When LaMn2SiN (space group Cmcm) (+1.5% uniaxial strain along [100]) is calculated with PBEsol+U, the largest single-site spin moment (m_max) is 4.002 Bohr magnetons. When monoclinic Ba2AlSnAs (space group P21/m) is calculated with DFT-r2SCAN (remark: doubtful: the gap is so narrow that the bands may be inverted), the hole conductivity effective mass (directional harmonic mean) is 0.215 m₀. We ran DFT-PBEsol on rhombohedral Bi6O8S (space group R-3) and found that its calculated minimum direct band gap is 1.989 eV. In the lab, AgAlSe2 (I-42d) shows a volume of 23.83 Å³/atom (diffraction). We ran DFT-PBEsol on AgAlSe2 (space group Amm2) and found that its cell volume per atom is 25 Å³/atom. When monoclinic Sc3CoRh2Pt6 (space group C2/m) is calculated with BEEF-vdW, the density of states N(E) averaged over approximately E_F ± 0.4 eV is 0.849 states/eV per atom, the spin polarization P close to the Fermi level is -17.54 % and the largest single-site spin moment (m_max) is 1.664 Bohr magnetons. In the lab, ZnTa2O6 (Pbcn) shows a volume of 11.32 Å³/atom (diffraction). When tetragonal ZnTa2O6 (space group P42/mnm) is calculated with MACE-MPA-0 (machine-learned potential), the cell volume per atom is 12 Å³/atom. We ran TM on orthorhombic NiAg (space group Pmma) (spin polarisation off) and found that its density of states N(E) averaged over approximately E_F ± 0.4 eV is 1.626 states/eV per atom. We ran PET-OMAD-S (machine-learned potential) on α-Mg2V2O7 (uniaxially strained by -3% along [010], zero transverse strain) and found that its E_strained − E_unstrained is 5.731 meV/atom and its longitudinal stress in uniaxial tension (+) or compression (−) is -5.354 GPa.